Calculated properties

formula; symmetry; system; method; remark; result; experiment
As₂La₈S₃Sb₃; C2/m; ε_[001] = -1%, uniaxial; HSEsol+SOC; -; calculated electronic band gap 0.0 eV; -
PdY₃Zn₂; P4/mmm; ε_[001] = -2.4%, uniaxial; PBEsol+DMFT; -; "maximum PM-phase persistent d-shell moment 0.000 μ_B; maximum equal-time d-shell moment 0.743 μ_B; ratio of the quasiparticle effective mass to the band mass 1.001"; -
MnTe; P6₃/mmc; -; DFT (PBEsol); not the ground state; "mean density of states in a window of roughly ±0.2 eV centred on EF 0.994 states/eV per atom; average Fermi velocity 3.417 10⁵ m/s; electron spin polarization in an energy window around EF -34.59 %; modulus of rigidity (Hill average) 29.87 GPa; isotropic Young's modulus in the Voigt–Reuss–Hill (VRH) scheme 73.30 GPa; C11 85.34 GPa"; MnTe (F-43m): Young's modulus 34 GPa (film, nanoindentation on the)
C16H2Br2F10N4; P-1; at 6 GPa; HSE06+D3; -; calculated electronic band gap 2.4 eV; -
Al₄AsN₂Sb; Pmm2; ε_biax = -1% in the (100) plane; DFT (PBEsol); doubtful: the k-mesh, or the interpolation on it, may be too coarse; "total energy per atom referenced to zero strain 2.141 meV/atom; ⟨σ∥⟩ (tension positive) -2.161 GPa"; -
N₂Sn₃Zn; P6₃/mmc; -; DFT (r2SCAN); -; mean density of states in a window of roughly ±0.4 eV centred on EF 0.262 states/eV per atom; -
AgLi₅O₄; C2/m; -; r2SCANh; -; "absorption edge at α = 10 μm⁻¹ 3.151 eV; reflectance at 589 nm 14.14 %; refractive index at 589 nm 2.205; extinction coefficient at 589 nm 0.000; refractive index at 193 nm 1.681; extinction coefficient at 193 nm 0.506"; -
Au₂BiIn₅Ni₂; P3m1; -; DFT (PBEsol); doubtful: it relaxed to a cell whose proportions differ from the given one's by over 8%; E_form -0.1 eV per atom; -
BrC₃N; P2₁/m; -; rev-vdW-DF2; -; E_form 0.7 eV per atom; -
AuCu₃S₂; R32; -; DFT (r2SCAN); -; average electron effective mass 0.60 m0; -
hcp Mg; -; (0001) plane strained biaxially by +3%, remaining dimensions unchanged; PET-OMat-S (machine-learned potential); -; lowest q = 0 optical phonon frequency ν_opt (minus sign if imaginary) 127.4 cm^-1; -
LiNiY; Pmma; at the lattice parameters of YNiCu; HISS; -; calculated electronic band gap 0.0 eV; -
C₂H₄O₂SSe; Pc; -; rVV10; -; average electron effective mass 0.99 m0; -
CGa₂V₆; I4/mmm; -; WC; doubtful: the cell's symmetry or starting geometry may have kept it from a lower structure; mean density of states in a window of roughly ±0.2 eV centred on EF 0.846 states/eV per atom; -
InGa2BSb4; R3m; -; PET-OMat-S (machine-learned potential); -; compression modulus 48 GPa; -
Al2Si2O7; Fd-3m; -; rSCAN; -; calculated smallest valence-to-conduction band gap at the same k-point 5.176 eV; -
S₃Sb₄Se₂; C2/c; -; r2SCAN-L; doubtful; average electron effective mass 0.78 m0; -
AlIr₄Ti₅; P4/mmm; -; hybrid DFT (HSE06); -; mean density of states in a window of roughly ±0.2 eV centred on EF 0.735 states/eV per atom; -
Ti2TaSn; P42/mmc; -1% biaxial strain in the (001) plane; DFT (PBEsol); -; "mean density of states in a window of roughly ±0.2 eV centred on EF 1.619 states/eV per atom; total energy per atom referenced to zero strain 3.152 meV/atom; ⟨σ∥⟩ (tension positive) -2.956 GPa"; -
ordered In₀.₄Ga₀.₄Al₀.₂Sb; C222₁; (001) plane strained biaxially by +1%, remaining dimensions unchanged; DFT (PBEsol); -; "total energy per atom referenced to zero strain 1.822 meV/atom; ⟨σ∥⟩ (tension positive) 0.979 GPa"; -
PSbSr₃; Pmmn; -; WC; -; "absorption edge at α = 10 μm⁻¹ 1.617 eV; reflectance at 589 nm 39.87 %; refractive index at 589 nm 3.738; extinction coefficient at 589 nm 1.555; refractive index at 193 nm 1.137; extinction coefficient at 193 nm 1.660"; -
B1 OSr; -; -; DFT (LDA); -; cell volume per atom 16 Å3/atom; volume 17.01 Å³/atom (diffraction)
C₃H₃BrN₂O₃; P2₁/m; -; r2SCAN+D3(BJ); -; calculated electronic band gap 3.3 eV; -
AsGa₃PSb; P3m1; ε_[0001] = -1%, uniaxial; PET-MAD-S 1.6 (machine-learned potential); -; cell volume per atom 24 Å3/atom; -